Calculated properties

tetragonal perovskite PTO, +2% biaxial strain in the (110) plane, other dimensions held by GW (G₀W₀@PBE) -> calculated band gap 3.6 eV
wurtzite boron nitride, +3% uniaxial strain along [0001], other dimensions held by GW (G₀W₀@PBE) -> calculated band gap 6.7 eV [measured: unstrained BN (phase not stated): band gap 5.9 eV (298 K)]
Ru₂TaTi in Fm3̄m, cubic by DFT-r2SCAN -> calculated band gap 0.0 eV
wurtzite indium phosphide by DFT-HSE06 -> calculated band gap 1.5 eV [measured: InP (P63mc): band gap 1.42 eV (nanostructure, 300 K, photoluminescence)]
PZO in P4mm, tetragonal by DFT-HSE06 -> calculated band gap 3.1 eV
ordered W₀.₇₅Mo₀.₂₅S₂ in P6̄m2, hexagonal, -4.5% biaxial strain in the (0001) plane, other dimensions held by PBE0@PBE -> calculated band gap 2.0 eV [measured: W0.75Mo0.25S2 (alloy, P63/mmc): optical gap 1.9 eV (1 layer, reflectance contrast at room temperature)]
Ti3Pt2NiGe3 in I-4m2, +1.2% biaxial strain in the (001) plane by DFT-r2SCAN -> calculated band gap 0.8 eV
ReSnS₂Se₂ in Cm, monoclinic by HSEsol -> calculated band gap 0.0 eV
Mo₃W₂TaN₆ in P3m1, trigonal, +0.75% biaxial strain in the (11-20) plane by rSCAN -> calculated band gap 0.0 eV
Ni₂Pt₃Fe in Pmmm, orthorhombic, +0.5% biaxial strain in the (001) plane by DFT-PBE -> calculated band gap 0.0 eV
Zr₂SnSrO₆ in Pmm2, orthorhombic by DFT-PBEsol -> calculated band gap 2.9 eV
GeSSe in P3̄m1, trigonal, +0.75% biaxial strain in the (0001) plane by PBE+D3(BJ) -> calculated band gap 0.0 eV
V₂TaN₃ in Cm, monoclinic by DFT-PBEsol -> calculated band gap 0.0 eV
CdAgMg₂ in Fm3̄m, cubic, at 2 GPa by DFT-PBE -> calculated band gap 0.0 eV
t-zirconium dioxide, +2% uniaxial strain along [110] by PBE0 -> calculated band gap 6.3 eV [measured: unstrained ZrO2 (tetragonal, P42/nmc): band gap 5.8 eV]
zinc-blende zirconium carbide by HSE06@PBE -> calculated band gap 1.2 eV
nickel germanide in Pm3̄m, cubic by PBE+rVV10L -> calculated band gap 0.0 eV
Sr4RhTaO8 in C2/m, +2.25% shear strain between [100] and [010] by DFT-r2SCAN -> calculated band gap 0.7 eV
Cu₃Ni in R3̄m, rhombohedral by PW91 -> calculated band gap 0.0 eV [measured: Cu0.75Ni0.25 (alloy, Fm-3m): band gap 0 eV (metallic, no gap)]
ordered Hf₀.₅Zr₀.₅O₂ in P4̄m2, tetragonal by HSE06@PBE -> calculated band gap 6.3 eV
K3Re2OBr10 in I4/mmm, -1% uniaxial strain along [001] by DFT-PBEsol -> calculated band gap 0.0 eV
tetragonal rutile tin dioxide by GW (G₀W₀@PBEsol) -> calculated band gap 2.4 eV [measured: band gap 3.7 eV (rutile, 0 K)]
Cd2SSe in P-4m2 by DFT-PBEsol -> calculated band gap 0.7 eV
InLu₄LiS₈ in F4̄3m, cubic by DFT-HSE06 -> calculated band gap 1.8 eV